## kesterite Cu2BeSnSe4
DD-r2SCANH with spin-orbit coupling results
calculated Eg: 1.0 eV

## tetragonal AgAl3Sb2Te2 (P-4m2)
DD-RSH-CAM with spin-orbit coupling results
calculated Eg: 1.6 eV

## AgGaTeS (Cc)
hybrid DFT (HSE06) results
calculated Eg: 1.6 eV

## NaLuO2 (R-3m)
r2SCANh results
calculated Eg: 5.4 eV

## orthorhombic Cs2IrOCl5 (Cmcm)
hybrid DFT (HSE06) results
calculated Eg: 2.9 eV

## trigonal LuAgTe2 (P3m1)
DFT (r2SCAN) results
calculated Eg: 1.4 eV

## monoclinic ScV2O6 (Cm)
r2SCAN+U results
calculated Eg: 0.6 eV

## cubic Ba12Ga3O5 (Ia-3d)
HSE06+D3 results
calculated Eg: 0.0 eV

## monoclinic Pb3GeO5 (P2_1)
hybrid DFT (HSE06) results
calculated Eg: 3.3 eV

## cubic CdF2
DD-RSH-CAM with spin-orbit coupling results
calculated Eg: 8.4 eV
experiment: band gap 8.0 eV (cubic fluorite)

## B2 CoAl (Pm-3m)
r2SCAN+rVV10 results
calculated Eg: 0.0 eV
experiment: band gap 0 eV (metallic, no gap)

## monoclinic Na2Sn(C2O4)2 (C2/c)
hybrid DFT (HSE06) results
calculated Eg: 4.1 eV

## monoclinic Zn2(BO3)(OH) (P2_1)
DD-RSH-CAM with spin-orbit coupling results
calculated Eg: 7.7 eV
experiment: band gap 5.33 eV (powder, 295 K, diffuse reflectance)

## rhombohedral BaCeO3 (R-3c)
hybrid DFT (HSE06) results
calculated Eg: 4.2 eV
experiment: BaCeO3 (Pnma): optical gap 3.1 eV (powder, onset of absorption edge, air-annealed, optical transmission)

## monoclinic SrMo2O4(PO4)2 (P2_1/c)
DFT (r2SCAN) results
calculated Eg: 3.2 eV

## Sr2Mn2Sb2O (P63/mmc)
hybrid DFT (HSE06) results
calculated Eg: 1.3 eV

## cubic ordered Mg0.75Hg0.25Te (P-43m)
HSEsol results
calculated Eg: 2.0 eV

## hexagonal NaRhO2 (P6_3/mmc)
hybrid DFT (HSE06) results
calculated Eg: 3.1 eV
experiment: NaRhO2 (R-3m): band gap 1.8 eV (298 K, UV-vis diffuse reflectance)

## cubic TaMn3Ni12 (Im-3m)
DFT (r2SCAN) results
calculated Eg: 0.0 eV

## orthorhombic K2CuNbS4 (Fddd)
an optimally tuned hybrid with spin-orbit coupling results
calculated Eg: 3.7 eV

## tetragonal MgGa2GeN4 (I-42m)
DD-RSH-CAM with spin-orbit coupling results
calculated Eg: 3.9 eV

## tetragonal ordered ZnTe0.8S0.2 (I-4)
hybrid DFT (HSE06) results
calculated Eg: 2.4 eV

## Ca2Co3As4 (P-4m2)
r2SCAN+rVV10 results
calculated Eg: 0.0 eV

## defect zinc-blende Si3P4
hybrid DFT (HSE06) results
calculated Eg: 1.0 eV

## trigonal SrZn2P2 (P-3m1)
G0W0 with spin-orbit coupling results
calculated Eg: 1.6 eV
experiment: band gap 1.7 eV (powder, diffuse reflectance)

## tetragonal Bi2NiO6 (P4_2/mnm)
r2SCANh results
calculated Eg: 0.5 eV

## NbVO5 (Pnma)
DD-RSH-CAM with spin-orbit coupling results
calculated Eg: 4.6 eV

## orthorhombic Sr3TaAs3O (Pnma)
hybrid DFT (HSE06) results
calculated Eg: 1.9 eV

## cubic Ti3WN4 (Pm-3m)
hybrid DFT (HSE06) results
calculated Eg: 0.0 eV

## tetragonal W2N (I4_1/amd)
hybrid DFT (HSE06) results
calculated Eg: 0.0 eV

## LaOSe (Cmce)
HSE06+D3 results
calculated Eg: 1.4 eV

## orthorhombic BiInS3 (Pnma)
hybrid DFT (HSE06) results
calculated Eg: 2.2 eV
experiment: BiInS3 (Pnma): band gap 1.3 eV (film, 500 nm, optical absorption)